Computed values

Q: What does PET-OMAD-S (machine-learned potential) give for rutile tin(IV) oxide in P4_2/mnm?
A: The Voigt–Reuss–Hill shear modulus is 61.43 GPa, the modulus of elasticity (Hill average) is 165.7 GPa, the elastic tensor component C11 is 194.0 GPa, the elastic tensor component C12 is 178.6 GPa, the elastic tensor component C13 is 136.5 GPa and the elastic tensor component C33 is 387.4 GPa.
Experiment gives it a shear modulus of 101.67 GPa (rutile, 298 K, Hill average from single-crystal constants, ultrasonic pulse), a Young's modulus of 263 GPa (298 K), a C11 of 261.7 GPa (cassiterite (rutile structure), 298 K), a C12 of 177.2 GPa (single crystal), a C13 of 155.5 GPa (single crystal) and a C33 of 449.6 GPa (cassiterite (rutile structure), 298 K).

Q: What does PBEsol give for TiAl3 in I4/mmm (on the lattice of VAl3)?
A: The average nearest-neighbor distance is 2.643 angstrom and the mean Ti-site bond distance (CN = 12) is 2.736 angstrom.

Task: estimate the PET-MAD-S 1.6 (machine-learned potential) result for ordered Ta0.5Nb0.5C in P4/mmm.
Answer: Voigt–Reuss–Hill shear modulus 134.1 GPa, modulus of elasticity (Hill average) 337.9 GPa, elastic tensor component C11 401.8 GPa, elastic tensor component C12 231.8 GPa, elastic tensor component C13 67.74 GPa and elastic tensor component C33 574.8 GPa

Q: What does optB88-vdW give for Ga3Zr in I4/mmm?
A: The average volume per atom is 18 Å³/atom.
Experiment gives it a volume of 17.21 Å³/atom (diffraction).

Q: What does GW (G₀W₀@PBE) give for rock-salt SrS in Fm-3m (+3% shear strain between [001] and [110])?
A: The computed band gap Eg is 3.8 eV.
In experiments on unstrained SrS (Fm-3m), the band gap is 4.1 eV.

Q: What does HSE06 give for RbLaS2 in R-3m (on the lattice of KLaS2)?
A: The computed lowest direct band-gap energy E_dir is 3.483 eV.

Task: estimate the PBE result for dibarium nitride (Ba2N) in R-3m.
Answer: computed band gap Eg 0.0 eV
As measured, it has a band gap of 0 eV (metallic, no gap).

Task: estimate the r2SCAN result for AlBP2 in P-4m2 (at 10 GPa).
Answer: electron effective mass 0.44 m₀

Q: What does PBEsol give for Al3Cu2 in P-3m1 (+2% (0001) biaxial strain)?
A: The average DOS within approximately ±0.2 eV of the Fermi level is 0.282 states/eV per atom, the intraband plasma frequency ωp (isotropic average) is 6.086 eV, the intraband plasma frequency ωp (E ∥ ab) is 6.364 eV, the ωp ∥ c is 5.489 eV, the orientationally averaged ρλ figure of merit is 12.58 10⁻¹⁶ Ω m² and the in-plane ρ0 × λ (⊥ c) is 11.62 10⁻¹⁶ Ω m².

Task: estimate the PBE result for PbBa3Se4 in Pm-3m.
Answer: formation energy per atom -1.7 eV per atom

Q: What does CHGNet 0.3.0 (machine-learned potential) give for bcc elemental tantalum (-1% (001) biaxial strain)?
A: The average volume per atom is 18 Å³/atom.
Experimentally, unstrained Ta (Im-3m) has a volume of 18.06 Å³/atom (diffraction).

Task: estimate the PET-OMAD-S (machine-learned potential) result for AlGaIn2As4 in P-42m.
Answer: Voigt–Reuss–Hill shear modulus 28.77 GPa, modulus of elasticity (Hill average) 74.24 GPa, elastic tensor component C11 83.52 GPa, elastic tensor component C12 47.27 GPa, elastic tensor component C13 46.07 GPa and elastic tensor component C33 85.04 GPa